Calculated properties

Compound & Space group & System & Method & Result & measured \\
\hline
fluorite ZrO2 & - & - & DFT-PBEsol & volume 11 Å³ per atom & volume 11.34 Å³/atom (diffraction) \\
SnS2 & - & 2D form & DFT-r2SCAN & lattice constant a 3.670 Å; mean distance to the nearest neighbour 2.574 Å; height between the outermost atoms 2.925 Å; shortest distance from Sn to its first shell of neighbours 2.574 Å; longest distance from Sn to its first shell of neighbours 2.574 Å & - \\
BaPbHf2O6 & Pmm2 & - & DFT-PBEsol & lowest optical phonon at the zone centre (negative if imaginary) 34.65 cm⁻¹ & - \\
Cd3Mn2Te5 & R-3m, no. 166 & alternating spin-up and spin-down (10-10) planes & DFT-r2SCAN & density of states within about 0.4 eV of the Fermi level 0.210 states/eV per atom; largest spin moment on one atom 4.317 μB & - \\
HfSn3S8 & R-3m, no. 166 & (0001) biaxial strain, ε = +1.5% & DFT-PBEsol & volume 23 Å³ per atom & - \\
Al3P2As & P3m1, no. 156 & - & DFT-PBEsol & hole mass (harmonic mean over directions) 0.307 m_e; shear modulus (Hill average) 43.63 GPa; Young's modulus (Hill average) 111.1 GPa; elastic constant C11 148.7 GPa; elastic constant C12 52.98 GPa & - \\
Ir2B3 & C2/m, no. 12 & ε_[001] = -1.5%, uniaxial & RPBE & density of states within about 0.2 eV of the Fermi level 0.299 states/eV per atom & - \\
Ga2B2N3As & Pmm2, no. 25 & P = 2 GPa & rVV10 & hole mass (harmonic mean over directions) 1.218 m_e & - \\